First-principles data

Crystal  Space group  System  measured  Functional  Remark  Result
ordered Mg₀.₅Zn₀.₅La  P4/mmm  -  -  MACE-MPA-0 (machine-learned potential)  -  lowest ω_opt(Γ) (< 0 if imaginary) 72.62 1/cm
Y₆Cu₂AlIn₃  I4mm  -  -  r2SCAN+SOC  -  formation energy from the elements -0.47 eV/atom
beta-Al2TiO5  Cmcm  +2% uniaxial strain along [001]  -  vdW-DF3-opt2  -  V/N 10.4 Å^3/atom
Ga3Al2PAs4  R3m  -0.8% uniaxial strain along [11-20]  -  HSE06  -  unit-cell parameter a 3.986 Å; cell length c 48.91 Å; mass density 4.417 g cm⁻³; avg. NN distance r_NN 2.424 Å; minimum distance from Al to its nearest neighbors 2.440 Å; maximum first-shell bond length around aluminum 2.461 Å
MgCdPb₂P₄  I4̄  -  -  r2SCAN  -  average electron effective mass 0.04 m₀
Zr₄RuAlC₂  P6̄m2  -  -  PBEsol  -  lowest ω_opt(Γ) (< 0 if imaginary) 61.58 1/cm
Be₃CdTe₄  Cm  -  -  r2SCAN  -  mean bond length at the Cd site for 4-fold coordination 2.742 Å; mean bond length at the Be site for 4-fold coordination 2.501 Å
Mg₄MnSe₂Te₃  Imm2  -  -  r2SCAN  not the ground state  lowest ω_opt(Γ) (< 0 if imaginary) 39.76 1/cm
ordered Mg₀.₅Cd₀.₅S  P4/mmm  -  -  r2SCAN  without LO-TO splitting  top zone-centre optical mode 280 1/cm
alpha-Ti  -  uniaxial [0001] strain of +2%, laterally clamped  unstrained Ti (P63/mmc): resistivity = 42 μΩ cm (293 K, handbook value)  PBEsol  -  ρ(300 K) 47.8 μΩ·cm
MgZrPbO₅  P1̄  -  -  SevenNet-0 (machine-learned potential)  without LO-TO splitting  top zone-centre optical mode 639 1/cm
rhombohedral BiFeO3  R3c  -1.5% uniaxial strain along [0001]  unstrained BiFeO3 (rhombohedrally distorted perovskite, R3c): ordered moment = 4.11 μB (single crystal, for Fe)  DD-PBE0  -  theoretical E_g^dir 2.005 eV; maximum atom-resolved spin moment 3.879 μB
Pb₄Se₂STe  Cmmm  -  -  HSE06  -  V/N 29.9 Å^3/atom
Fe₂PdPtNi₄B₄  Amm2  -  -  r2SCAN+rVV10  doubtful: it includes the strain energy of another functional's geometry  energy of mixing ΔE_mix (reference states: FePdNi₂B₂ and FePtNi₂B₂, both in space group Fmm2) -0.477 meV/atom
YScZnNi  F-43m  -  -  SevenNet-l3i5 (machine-learned potential)  without LO-TO splitting  top zone-centre optical mode 200 1/cm
Cu₂ZnI₄  I4̄2m  -  -  r2SCAN  -  static dielectric constant ε_0 6.6
Na₄BaSb₂  R3̄m  -  -  PBEsol  -  c13 11.94 GPa; c33 37.39 GPa; c44 12.86 GPa; Hill-averaged Poisson ratio 0.235; speed of sound (longitudinal, polycrystalline) 3.507 km s⁻¹; transverse sound velocity v_t of the polycrystalline aggregate 2.064 km s⁻¹
Ag₂CdSiSe₃Te  Cm  (100)-plane biaxial strain: +3%  -  LDA  doubtful: the gap is so narrow that the bands may be crossed or inverted  theoretical E_gap 0.02 eV
ScRhPtZn  F4̄3m  -  -  r2SCAN  -  unit-cell parameter a 6.239 Å; mass density 11.17 g cm⁻³; avg. NN distance r_NN 2.702 Å
ZnZr₂N  R3m  -  -  PBEsol  without LO-TO splitting  top zone-centre optical mode 537 1/cm
CsKWO2F4  Cm  -  -  rev-vdW-DF2  -  V/N 17.6 Å^3/atom
ε-TiO  -  +4.5% equibiaxial strain in (0001), other strain components zero  -  MN15-L  -  density of states within about 0.2 eV of the Fermi energy 0.118 states/eV per atom
ordered GeS₀.₆Se₀.₄  C2/m  -  -  PBEsol  -  formation energy from the elements -0.26 eV/atom
Sn2GePb5  Cmm2  +3% biaxial strain in the (001) plane  -  r2SCAN  without LO-TO splitting  top zone-centre optical mode 179 1/cm
V₃Se  Pm3̄n  -  -  HSE06  without LO-TO splitting  top zone-centre optical mode 296 1/cm
Sc3SbBi2  P-3m1  -  -  HSE06  without LO-TO splitting  top zone-centre optical mode 236 1/cm
Pt₂CuLi  Pmmm  cell parameters taken from Pt₂CuZn  -  HSE06  -  density of states within about 0.2 eV of the Fermi energy 0.339 states/eV per atom; average electron speed at the Fermi level 7.790 10⁵ m/s
ScTiCu₄SiAl  P4/mmm  -  -  AM05  -  formation energy from the elements -0.35 eV/atom
Ga₃AlP₂As₂  P3m1  -  -  PBEsol  -  formation energy from the elements -0.39 eV/atom
ordered Ga₀.₅In₀.₅N  Pmn2₁  -  -  PBEsol  -  formation energy from the elements -0.28 eV/atom
RbHgAlF₆  P312  -  -  SevenNet-l3i5 (machine-learned potential)  -  formation energy from the elements -2.76 eV/atom
LiAgGa2Se4  I-4  -  -  MACE-MPA-0 (machine-learned potential)  -  c44 23.70 GPa; Hill-averaged Poisson ratio 0.310; speed of sound (longitudinal, polycrystalline) 3.567 km s⁻¹; transverse sound velocity v_t of the polycrystalline aggregate 1.871 km s⁻¹; θ_D^el 213.0 K